| compound | symmetry | case | measured | method | remark | result |
|---|---|---|---|---|---|---|
| SrAsH | R3m | +1.5% biaxial strain in the (0001) plane | - | vdW-DF-cx | - | mean atomic volume 22.2 Å³/atom |
| monoclinic C3 Cr2 Mo2 | No. 12 | - | - | SevenNet-l3i5 (machine-learned potential) | - | formation enthalpy -0.02 eV atom⁻¹ |
| triclinic O11 Sb4 Ta2 | No. 2 | +3% biaxial strain in the (001) plane | - | r2SCAN | - | εzz (z normal to the (001) plane) -1.713 % |
| TaFeSb | P63mc | on the lattice of ZrFeSb | - | LDA | doubtful: the gap is so narrow that the bands may be crossed or inverted | calculated direct gap Eg,dir 0.144 eV |
| monoclinic Al1 Cu1 Mg1 Se3 | No. 8 | - | - | B3LYP | - | calculated energy band gap 2.31 eV |
| monoclinic S2 Sb1 Sn1 Y4 | No. 10 | - | - | r2SCAN | - | electronic DOS in a window of about ±0.2 eV centered on the Fermi energy 0.289 states/eV per atom; G_Hill 43.57 GPa; VRH Young's modulus 108.4 GPa; Voigt-Reuss-Hill Poisson ratio ν_VRH 0.244; longitudinal wave velocity of the polycrystalline aggregate 4.901 km s⁻¹; isotropic aggregate VS 2.853 km s⁻¹ |
| tetragonal Au3 Cd1 | No. 139 | - | Au3 Cd1 (P4/mmm): volume = 17.46 Å³/atom (diffraction) | r2SCAN | - | mean atomic volume 18.1 Å³/atom |
| monoclinic Au1 Cu2 Fr1 S2 | No. 12 | - | - | HSE06 | - | calculated direct gap Eg,dir 2.684 eV |
| orthorhombic perfluoromethane | No. 43 | - | - | PET-MAD-S 1.6+D3(BJ) (machine-learned potential) | - | formation enthalpy -2.04 eV atom⁻¹ |
| orthorhombic C2 N2 Te1 | No. 64 | at 1.5 GPa | - | HSE06+D3 | - | calculated energy band gap 4.03 eV |
| tetragonal Au6 Cr1 Hf1 | No. 123 | - | - | r2SCAN-L | not the ground state | magnetization M 0.60 μB per atom |
| tetragonal Au1 In1 Sc2 | No. 123 | - | - | PBEsol | - | lowest zone-center optical phonon frequency (negative if imaginary) 72.16 cm-1 |
| orthorhombic Mo1 S8 Ti2 W1 | No. 44 | - | - | PBEsol+DMFT | - | largest local d moment surviving at long times in the paramagnet 0.076 μ_B; instantaneous d-shell moment (maximum over sites) 1.473 μ_B; mass enhancement m*/m 1.073 |
| hexagonal Ba1 Hg1 Si1 | No. 194 | - | - | rMS-RPBEl | - | mean atomic volume 29.9 Å³/atom |
| tetragonal Ag6 Ge1 O8 S1 | No. 141 | +4.5% shear strain between [100] and [001] | - | HSE06 | - | calculated energy band gap 0.79 eV |
| triclinic H1 In1 O3 Te1 | No. 2 | - | - | r2SCAN | - | ρ 5.523 g/cm3; average distance from each atom to its closest neighbor 1.867 Å; a 3.856 Å; lattice constant b 6.801 Å; unit-cell parameter c 6.917 Å; ⟨d⟩ from the Te site to its 3 NNs 1.883 Å |
| hexagonal tungsten mononitride | No. 194 | - | WN (δ, WC-type, P-6m2): formation enthalpy = -24.5 kJ/mol (298 K) | PET-OMat-S (machine-learned potential) | - | formation enthalpy -0.11 eV atom⁻¹ |
| Al2GaS3 | C2/m | - | - | rev-vdW-DF2 | - | formation enthalpy -0.90 eV atom⁻¹ |
| tetragonal Ga1 Ir2 W1 | No. 123 | - | - | PBEsol | without LO-TO splitting | maximum zone-center phonon frequency (no LO-TO splitting) 230 cm-1 |
| cubic Br6 Mo1 Tl1 | No. 225 | - | - | r2SCAN-L | doubtful: it includes the strain energy of another functional's geometry | formation enthalpy -0.73 eV atom⁻¹ |
| monoclinic Ag1 Al1 Se3 Zn1 | No. 8 | Cm order with 57% unlike pairs | - | revTPSS | - | calculated energy band gap 0.75 eV |
| tetragonal Cu1 Ni4 Pt5 | No. 123 | - | - | HSE06 | doubtful: it includes the strain energy of another functional's geometry | formation enthalpy -0.32 eV atom⁻¹ |
| AuInSb | I4mm | - | - | PBEsol | - | electronic DOS in a window of about ±0.2 eV centered on the Fermi energy 0.468 states/eV per atom; mean Fermi speed 8.399 10⁵ m/s |
| orthorhombic Pb4 S3 Se1 | No. 38 | - | - | rev-vdW-DF2 | doubtful | average electron effective mass 0.15 mₑ |
| LiTaTe2 | P63/mmc | - | - | optB88-vdW | - | hole effective mass (harmonic mean over directions) 0.900 mₑ; G_Hill 35.08 GPa; VRH Young's modulus 87.09 GPa; elastic stiffness constant C11 114.7 GPa; elastic stiffness constant C12 33.94 GPa |
| orthorhombic Ge2 Pb1 Si1 | No. 38 | -0.8% uniaxial strain along [100] | - | r2SCAN | - | electronic DOS in a window of about ±0.2 eV centered on the Fermi energy 0.064 states/eV per atom; E_strain 0.553 meV per atom; σ_uniaxial (tensile > 0) -0.812 GPa |
| tetragonal Cu4 Si1 | No. 87 | +0.5% uniaxial strain along [110] | - | PBEsol | - | mean atomic volume 11.5 Å³/atom |
| Sr2AgAuBi2 | P-4m2 | - | - | HSE06 | - | elastic stiffness constant C33 74.11 GPa; elastic stiffness constant C44 16.07 GPa; Voigt-Reuss-Hill Poisson ratio ν_VRH 0.315; longitudinal wave velocity of the polycrystalline aggregate 2.906 km s⁻¹; isotropic aggregate VS 1.510 km s⁻¹; ΘD (elastic) 161.0 K |
| orthorhombic O1 Si1 Ti3 | No. 63 | - | - | SevenNet-0 (machine-learned potential) | - | lowest zone-center optical phonon frequency (negative if imaginary) 100.5 cm-1 |
| tetragonal As1 B4 N2 Sb1 | No. 115 | - | - | r2SCAN | - | 589 nm extinction coefficient 0.240; refractive index at 193 nm 3.085; 193 nm extinction coefficient 2.188 |
| monoclinic As4 Ga3 In5 P4 | No. 8 | - | - | PBEsol | doubtful: the gap is so narrow that the bands may be inverted | hole effective mass (harmonic mean over directions) 0.067 mₑ |
| Sr2Rh2GeSi | P4mm | - | - | PBEsol | - | electronic DOS in a window of about ±0.2 eV centered on the Fermi energy 0.528 states/eV per atom |